Simulation summary

Crystal  Symmetry  Case  Theory  Remark  Result  experimental value
CoC₄N₆  Pnnm  -  HSE12s  -  calculated widest gap in the density of states around EF 4.787 eV; calculated E_LUMO − E_HOMO 4.787 eV; max. atomic spin moment ms 0.908 μB  ordered moment = 2.67 μB (for Co, neutron powder diffraction)
CaPd₄Ga₂Al intermetallic  R3̄m  -  HSEsol  -  calculated energy gap 0.00 eV  -
ordered PbS₀.₇₅Se₀.₂₅  R3̄m  point defect V_S× (site 2 of 2), relative to the pure elements, supercell of 32 atoms  r2SCAN+rVV10  -  formation enthalpy 2.69 eV  -
NbMo₃Al₄ intermetallic  I4mm  -  HSE06  -  average volume per atom 15.6 Å3/atom  -
MgAlB₄ (magnesium aluminum boride)  P6/mmm  point defect Sn_Mg, sublattice concentration 1/4  r²SCAN  doubtful  substitution energy E_sub 3.37 eV  -
Ge₅Sb₃  Pm3̄m  -  r2SCAN+SOC  doubtful: the cell and its end members may not have kept one structure  alloy formation energy referenced to the R3̄m phases of antimony and germanium 42.99 meV atom⁻¹  -
Ti3AuAl2  Cmmm  (100) surface, 5.8 Å film  EAM (force field)  -  specific surface energy 1.11 J m⁻²  -
Zr₈CuNiGa₂ intermetallic  P422  -  HSE12s  -  calculated energy gap 0.00 eV  -